Calculated properties

| Formula | Space group | System | Functional | Remark | Volume [A^3/atom] | experimental value |
|---|---|---|---|---|---|---|
| Si3P4 | I-43d | - | PET-OMAD-S (machine-learned potential) | - | 18.0 | - |
| L12 Ir3Ta | Pm-3m, #221 | (001)-plane biaxial strain: +0.75% | GGA-PBEsol | - | 14.8 | unstrained Ir3Ta (Pm-3m): volume = 14.67 Å³/atom (diffraction) |
| layered lithium niobite | - | P = 1.5 GPa | PET-OMat-S (machine-learned potential) | - | 9.7 | LiNbO2 (P63/mmc) at ambient pressure: volume = 9.66 Å³/atom (diffraction) |
| Rb2AgInCl6 double perovskite | Fm-3m | - | revPBE+D3(BJ) | - | 28.6 | - |
| YInGa2O6 | Cm | -2.4% uniaxial strain along [100] | PET-OMAD-S (machine-learned potential) | - | 12.1 | - |
| Ti4C3N | Pm-3m | - | PET-OMAD-S (machine-learned potential) | - | 9.7 | - |
| inverse Heusler Mn2RuSi | F-43m, #216 | - | r²SCAN | doubtful | 13.3 | - |
| NbRhCoAg | Pmmm | - | MACE-MPA-0 (machine-learned potential) | - | 14.8 | - |